Computed values

At the PET-OMat-S (machine-learned potential) level, Mn$_2$NiGaAl$_4$ (space group Pmmm) shows a cell volume per atom of 13.7 A^3/atom. According to SevenNet-l3i5 (machine-learned potential), CuAuNiGa (space group F$\bar{4}$3m) has a lowest zone-center optical phonon frequency (negative if imaginary) of 113.0 cm⁻¹. At the GGA-PBEsol level, post-perovskite Ga$_2$O$_3$ shows a cell volume per atom of 9.2 A^3/atom. Measurements on Ga2O3 (C2/m) find a volume of 10.44 Å³/atom (273 K, diffraction). According to DFT-LDA, In2GaAlO6 (space group P-6m2) has a cell volume per atom of 11.1 A^3/atom. According to PBE+D3(BJ), ordered W$_{0.5}$Mo$_{0.5}$Se$_{1.5}$Te$_{0.5}$ (space group P3m1) (biaxial ε$_∥$ = -2.4%, (0001) plane) has a directionally averaged hole effective mass (harmonic mean) of 1.780 m_0, an energy difference ΔE with respect to the unstrained lattice of 16.84 meV atom⁻¹ and an average in-plane normal stress (+ tensile, − compressive) of -5.525 GPa. At the r²SCAN level, MgZn$_2$Te$_3$ (space group Cm) (uniaxial [100] strain of +3%) shows a cell volume per atom of 30.6 A^3/atom. According to r²SCAN, GeSi3O8 (space group C2) (+1% biaxial strain in the (001) plane) has a cell volume per atom of 14.7 A^3/atom. According to rev-vdW-DF2, CdSnO$_2$ (space group P4mm) has a directionally averaged hole effective mass (harmonic mean) of 0.721 m_0. According to GGA-PBE, TaO$_2$F (space group P4$_2$/mmc) (under 4.5 GPa pressure) (remark: doubtful) has an electron effective mass of 0.55 m_0. At the PET-MAD-S 1.6 (machine-learned potential) level, C54-TiSi$_2$ (under 6 GPa pressure) shows a lowest zone-center optical phonon frequency (negative if imaginary) of 205.2 cm⁻¹. At the GGA-PBE level, ordered In$_{0.5}$Ga$_{0.5}$P$_{0.5}$As$_{0.5}$ (space group Pmn2$_1$) (biaxial ε$_∥$ = -1%, (001) plane) shows an electron effective mass of 0.03 m_0. According to GGA-PBE, HfZrN2 (space group P-6m2) has a DOS within ~0.2 eV of E$_F$ of 0.270 states/eV per atom, a polycrystalline shear modulus in the Voigt-Reuss-Hill approximation of 151.7 GPa, an aggregate Young's modulus Y (VRH) of 379.6 GPa, an elastic stiffness coefficient c$_{11}$ of 494.6 GPa, an elastic stiffness coefficient c$_{12}$ of 143.3 GPa and an elastic stiffness coefficient c$_{13}$ of 120.0 GPa. At the GGA-PBEsol level, Hg2STe (space group R3m) shows a crystal density of 7.775 g/cm^3, an average nearest-neighbour interatomic distance of 2.615 angstrom, a lattice constant a of 4.384 angstrom, a cell parameter along the c axis of 21.59 angstrom and a mean distance d$_{avg}$ of the 4 nearest atoms from the Hg site of 2.695 angstrom. According to rVV10, Al$_2$B$_4$N$_5$P (space group Cm) (under 1 GPa pressure) has a DOS within ~0.4 eV of E$_F$ of 0.091 states/eV per atom. At the GGA-PBE level, TaSi (space group Cmmm) shows a crystal density of 10.96 g/cm^3, an average nearest-neighbour interatomic distance of 2.597 angstrom, a lattice constant a of 3.567 angstrom, a length of lattice vector b of 4.701 angstrom, a cell parameter along the c axis of 3.777 angstrom and a mean distance d$_{avg}$ of the 12 nearest atoms from the Ta site of 2.854 angstrom. According to HSE, Al3As2Sb (space group Cm) has a computed minimum direct band gap of 1.507 eV.